DFT results

[r2SCAN] hexagonal germanium diselenide (GeSe2) (P6222): calculated bandgap energy = 0.44 eV [experimental value: GeSe2 (amorphous): optical gap 2.25 eV]
[MACE-MPA-0 (machine-learned potential)] rhombohedral bismuth cobaltite (BiCoO3) (R3c), -1% (0001) biaxial strain: strain-induced change in total energy = 1.433 meV atom⁻¹, direction-averaged in-plane stress σip (positive for tension) = -1.685 GPa
[MACE-MPA-0 (machine-learned potential)] BaFe2TiO6 (P4/mmm): wavenumber of the lowest-lying optical phonon at the Brillouin zone centre (negative if imaginary) = -280.1 cm^-1
[MACE-MPA-0 (machine-learned potential)] rhombohedral Mg2PCl (R3m), +2.4% (0001) biaxial strain (remark: without LO-TO splitting): maximum zone-center phonon frequency (no LO-TO splitting) = 366 cm^-1
[CHGNet 0.3.0 (machine-learned potential)] tetragonal PtRuBe2 (P4/mmm), 4 GPa: average volume per atom = 10.9 A^3/atom
[PBEsol] trigonal Zn6SeTe5 (P3m1): unit cell dimension a = 4.235 angstrom, lattice parameter c = 20.89 angstrom, crystal density = 5.679 g cm⁻³, mean nearest-neighbor separation = 2.579 angstrom, shortest Te nearest-neighbour distance = 2.611 angstrom, maximum first-shell bond length around tellurium = 2.637 angstrom
[r2SCAN] PtNi3Sn2Si2 (Pm) (remark: doubtful: it includes the strain energy of another functional's geometry): ΔEf = -0.37 eV atom⁻¹
[PBE] trigonal Cd2MgO3 (P3m1): Hill shear modulus = 23.99 GPa, VRH-averaged elastic modulus E = 66.40 GPa, elastic modulus C11 = 129.9 GPa, elastic modulus C12 = 70.35 GPa, elastic modulus C13 = 72.63 GPa
[MACE-MPA-0+D3(BJ) (machine-learned potential)] trigonal Mg2STe (P3m1), -1% (11-20) biaxial strain: strain-induced change in total energy = 0.787 meV atom⁻¹, direction-averaged in-plane stress σip (positive for tension) = -0.429 GPa
[PBE] orthorhombic B3AlP3Sb (Amm2): B0 = 97 GPa
[r2SCAN] trigonal GaSrSiH (P3m1): average volume per atom = 18.9 A^3/atom [experimental value: volume 19.00 Å³/atom (diffraction)]
[PBEsol] CdTeMoO6, sheet: IP = 8.02 eV
[PBEsol] kesterite Cu2ZnSnSe4 (I-4), -1.2% biaxial strain in the (001) plane: strain-induced change in total energy = 1.550 meV atom⁻¹, direction-averaged in-plane stress σip (positive for tension) = -0.875 GPa
[HSE06@PBE] tetragonal Zr3HfO8 (I-42m): calculated bandgap energy = 6.17 eV
[PBE] orthorhombic ZrAl2SrO6 (Imm2), 1.5 GPa (remark: doubtful): hole eff. mass (directional harmonic avg.) = 1.317 m_0
[GW (G₀W₀@PBE)] monoclinic hafnium tetrachloride (HfCl4) (P2/c): calculated minimum direct band gap = 6.471 eV
[GFN1-xTB (tight binding)] InGa3As4 (P3m1): average volume per atom = 24.3 A^3/atom
[PBE] monoclinic Mo4NbTi (P2/m), 6 GPa: average volume per atom = 15.7 A^3/atom
[LDA] orthorhombic Al2PAs (Pmn21): wavenumber of the lowest-lying optical phonon at the Brillouin zone centre (negative if imaginary) = 90.41 cm^-1
[HSE06@PBE] Mo2W2Se3STe4, freestanding sheet, strained +1% along both in-plane axes (remark: doubtful): IP = 5.66 eV
[MACE-MPA-0+D3(BJ) (machine-learned potential)] trigonal MoW3S7Se (P3m1), +2% (0001) biaxial strain: strain-induced change in total energy = 13.02 meV atom⁻¹, direction-averaged in-plane stress σip (positive for tension) = 5.520 GPa
[PBE+D3(BJ)] AlB7Sb8 (P-6m2): crystal density = 5.497 g cm⁻³, mean nearest-neighbor separation = 2.302 angstrom, unit cell dimension a = 3.862 angstrom, lattice parameter c = 25.18 angstrom, average of the 3 shortest interatomic distances from the Sb site = 2.304 angstrom
[GFN1-xTB (tight binding)] W4Se7Te (P3m1), +2% biaxial strain in the (0001) plane: average volume per atom = 19.5 A^3/atom
[LDA] trigonal Ga2InScO6 (P-3m1): electron effective mass m* = 0.31 m_0